ZrSi₃O₈ [C2] / DFT-PBE (remark: doubtful) / hole effective mass mh* harmonically averaged over directions: 3.849 m₀
VNbAs₂Cl₂ [P2/m], +2% biaxial strain in the (010) plane / DFT-PBEsol / largest single-site spin moment (m_max): 1.450 Bohr magnetons / energy relative to the unstrained structure: 4.894 meV atom⁻¹ / ⟨σ∥⟩ (tension positive): 1.962 GPa
RbTlBi₂O₄ [C2], -2% uniaxial strain along [100] / PBE+D3(BJ) (remark: doubtful: the k-points may have missed a band edge, or a crossing of bands) / electron effective mass: 0.65 m₀
TiPtS4 [P2/m], on the lattice of ZrPtS4 / DFT-HSE06 / theoretical electronic band gap: 1.01 eV
Cd₂ZnS₂Se [I4̄m2], -1% biaxial strain in the (001) plane / DFT (LDA) / V/N: 23.2 A^3/atom
LuPd3 [Pm-3m] / DFT-PBE / V/N: 17.1 A^3/atom; vs experimental value: volume 16.43 Å³/atom (diffraction)
alpha-Sn / GFN1-xTB (tight binding) / calculated Vickers hardness (empirical relation): 2.706 GPa / aggregate compressional wave velocity VP: 3.800 km s⁻¹ / vt (polycrystal): 1.769 km s⁻¹ / θD from elastic constants: 182.3 K; vs experimental value: Debye temperature 210 K (gray, calorimetric, low-temperature limit); Sn (I41/amd): Vickers hardness 5 kgf/mm², or 0.049 GPa, transverse speed of sound 1.67 km/s (polycrystal, 295 K); Sn (phase not stated): longitudinal speed of sound 3.32 km/s (plate (bulk) velocity)
RuCo₃ [R3̄m] / vdW-DF-cx / density of electronic states g(E) within roughly 0.2 eV on either side of the Fermi level: 1.347 states/eV per atom / average Fermi velocity: 3.108 10⁵ m/s / spin polarization near the Fermi level: -32.68 % / largest single-site spin moment (m_max): 1.555 Bohr magnetons